According to DFT (PBEsol), tetragonal PdWHf2 [P4/mmm] (remark: without LO-TO splitting) has a top zone-centre optical mode of 168 cm-1.
According to r2SCAN meta-GGA, cotunnite-type lead(II) bromide [Pnma] has a theoretical min. direct gap of 3.675 eV. When it is measured, the optical gap is 3.97 eV (8 K, polarized reflectance).
At the DFT-LDA level, cubic Hf3MgN4 [Pm-3m] (strained +3.6% in shear between [001] and [110]) shows a near-Fermi-level density of states (DOS, window half-width ≈ 0.2 eV) of 0.147 states/eV per atom, a strain energy per atom of 7.694 meV atom⁻¹ and a shear stress of 6.362 GPa.
According to HSE06 hybrid DFT, Mg6La4LiAg [Fmm2] has an enthalpy of formation of -0.13 eV atom⁻¹.